a learned potential, Reuss's bound at 300 K, on a structure that the potential relaxed and DFT didn't run on Cs2NaCeF6 (Fm-3m) finished: KR (300 K, MLIP) = 31.6 GPa
a learned potential, Reuss's bound at 300 K, on a structure that the potential relaxed and DFT didn't run on V3SmLa2O12 (I4_1/amd) finished: KR (300 K, MLIP) = 118 GPa
PET-OMat, Reuss's bound at 300 K (on a structure that the potential relaxed and DFT didn't) run on MnWO3F3 (P1) finished: KR (300 K, MLIP) = 30 GPa
PET-OMAD, Reuss's bound at 300 K (on a structure that the potential relaxed and DFT didn't) run on NbO (Pm-3m) finished: KR (300 K, MLIP) = 229 GPa
a learned potential, Reuss's bound at 300 K, on a structure that the potential relaxed and DFT didn't run on Nb3SmLa2O12 (I4_1/amd) finished: KR (300 K, MLIP) = 120.1 GPa
PET-OMat, Reuss's bound at 300 K (on a structure that the potential relaxed and DFT didn't) run on SnMnO4 (P2/c) finished: KR (300 K, MLIP) = 162 GPa
a learned potential, Reuss's bound at 300 K, on a structure that the potential relaxed and DFT didn't run on Al6Pt5Y3 (Immm) finished: KR (300 K, MLIP) = 133.7 GPa
PET-OMat, Reuss's bound at 300 K (on a structure that the potential relaxed and DFT didn't) run on tetragonal RbCrF3 perovskite (I4/mcm) finished: KR (300 K, MLIP) = 30 GPa
PET-OMAD, Reuss's bound at 300 K (on a structure that the potential relaxed and DFT didn't) run on ordered Hf0.5Ti0.5O2 (P2/c) finished: KR (300 K, MLIP) = 174 GPa; vs experimental value: Hf0.5Ti0.5O2 (columbite-type (alpha-PbO2), disordered cations, Pbcn): bulk modulus 147 GPa (ceramic, 300 K, high-pressure x-ray diffraction)